defect chalcopyrite mercury gallium telluride was studied in HSE06+D3, where its theoretical band gap equals 1.46 eV. Within DFT (PBE), Ni(OH)Cl (space group R3m, No. 160) is found to have a magnetic moment per atom of 0.00 μ_B/atom. Within r2SCAN+rVV10, platinum(II) iodide (space group R-3, No. 148) is found to have a magnetic moment per atom of 0.00 μ_B/atom. SrPtF6 (space group R-3, No. 148) was studied in r2SCAN meta-GGA, where its mass density equals 5.24 g cm⁻³, its formation energy ΔEcp relative to the most competing phases equals 27 meV per atom and its cohesive energy per atom equals 4.19 eV/atom. Within r2SCAN meta-GGA, Pd3Zn4 (space group R-3, No. 148) is found to have a heat of formation of -0.51 eV/atom. Within r2SCAN+U, Co3O2(BO3) (space group P2/m) is found to have a magnetic moment per atom of 0.33 μ_B/atom. Within r2SCAN meta-GGA, VMo2N3 (space group P63mc) is found to have a magnetic moment per atom of 0.00 μ_B/atom. cubic CsClO4 (space group F-43m) (gap: HSE06) was studied in the Bethe-Salpeter equation (on r2SCAN's bands), where its BSE binding energy of the lowest singlet exciton equals 2.313 eV, its first bright exciton energy above S1 equals 1021 meV, its total oscillator strength f_tot of the first bright exciton equals 3.38 per nm³, its oscillator strength of the first bright exciton along its strongest polarization direction equals 3.4 per nm³ and its ΔEST equals 729.7 meV. Within r2SCAN+D4, Bi2Zn3Te6 (space group P31m, No. 157) is found to have a theoretical band gap of 1.43 eV. Li2CdI4 (space group R3m) was studied in r2SCAN+rVV10, where its magnetic moment per atom equals 0.00 μ_B/atom. Within r2SCAN meta-GGA, 12R-Ba4ZrRu3O12 is found to have a heat of formation of -2.44 eV/atom. Within r2SCAN meta-GGA, Li2PdIn (space group F-43m, No. 216) is found to have a magnetic moment per atom of 0.00 μ_B/atom. Li3Co2Fe2O8 (space group C2/m, No. 12) was studied in r2SCAN+U, where its mass density equals 4.74 g cm⁻³. RbSc(SeO4)2 (space group P-3, No. 147) was studied in HSE06 hybrid DFT, where its theoretical smallest direct gap equals 6.33 eV. sodium orthoborate (space group Pmmn, No. 59) was studied in HSE06 hybrid DFT, where its heat of formation equals -1.92 eV/atom. Within r2SCAN meta-GGA, VCrNiAl7 (space group I4/mmm, No. 139) (no spin) is found to have a shear modulus of 98 GPa and an E-modulus of 239 GPa. NaPS3 (space group C2221, No. 20) was studied in r2SCAN meta-GGA, where its magnetic moment per atom equals 0.00 μ_B/atom. Within spin-polarised G₀W₀@r2SCAN (with PBE+U's spin-orbit coupling added), KNiO2 (space group C2/m) (start: r²SCAN) is found to have a G0W0 quasiparticle band gap including spin-orbit coupling (r2SCAN starting point) of 1.50 eV, a CBM exchange splitting Δex (G₀W₀/r²SCAN + SOC) of 0.00 eV and a position of the lowest empty d state relative to the CBM from r²SCAN-based G₀W₀ with spin-orbit coupling of 0.00 eV. In2SnTe2 (space group R-3m, No. 166) was studied in r2SCAN+rVV10, where its mass density equals 6.46 g cm⁻³, its formation energy ΔEcp relative to the most competing phases equals 75 meV per atom, its cohesive energy per atom equals 3.03 eV/atom and its electronic DOS g(EF) equals 0.17 per eV per atom. Within r2SCAN+rVV10, CoRhSi2 (space group P21, No. 4) is found to have a heat of formation of -0.61 eV/atom. Within r2SCAN meta-GGA, KRhTe2 (space group R-3m, No. 166) is found to have a heat of formation of -0.73 eV/atom. Within r2SCAN+rVV10, Li2HfCl4F2 (space group I4/mmm, No. 139) is found to have a magnetic moment per atom of 0.00 μ_B/atom. As measured, NaClO4 (Cmcm) has a density of 2530 kg/m³. Within vdW-DF-cx, anhydrite-type sodium perchlorate is found to have a mass density of 2.43 g cm⁻³ and a formation energy ΔEcp relative to the most competing phases of 73 meV per atom. Mn4AsCl5 (space group P-1, No. 2) was studied in r2SCAN+U+rVV10, where its maximum atomic magnetic moment μ_max equals 4.45 μ_B, its saturation magnetisation μ_0M_s equals 0.00 T and its ferromagnetic stabilization energy relative to the lowest competing magnetic order equals -45.2 meV per magnetic atom. Within a Pourbaix diagram (r2SCAN+rVV10, with tabulated energies of ions and oxides), IrSbTe (space group P213, No. 198) is found to have a peak proportion of atoms other than oxygen and hydrogen passing into solution or the gas phase in the −0.7 to 0.7 V window at pH 7 of 67 %, a V(O-containing solid products)/V(parent) at maximum ΔG_pbx over −0.7 to 0.7 V, pH 7 of 0.0 and a largest thermodynamic driving force for aqueous decomposition at pH 7 over the −0.7 to 0.7 V potential window of 0.46 eV/atom. Within DD-r2SCANH with spin-orbit coupling, NaLaHgF6 (space group P3, No. 143) is found to have a theoretical band gap of 7.68 eV. Within r2SCAN meta-GGA, Zr2N (space group P2/m) is found to have an atomic volume of 16.2 Å³ per atom. Within HSE06 hybrid DFT, HfAuAl (space group F-43m) is found to have an atomic volume of 20.4 Å³ per atom. Within r2SCAN+U, SrCa3MnO5 (space group R3m, No. 160) is found to have a heat of formation of -2.94 eV/atom. LiYSb2 (space group P4/nmm) (no spin) was studied in r2SCAN meta-GGA, where its atomic volume equals 24.5 Å³ per atom. radium azide (space group C2/c, No. 15) was studied in HSE06 hybrid DFT, where its theoretical smallest direct gap equals 4.54 eV. TlCuHfTe3 (space group Cmcm) was studied in r2SCAN+rVV10, where its mass density equals 8.28 g cm⁻³, its formation energy ΔEcp relative to the most competing phases equals -6 meV per atom and its cohesive energy per atom equals 4.07 eV/atom.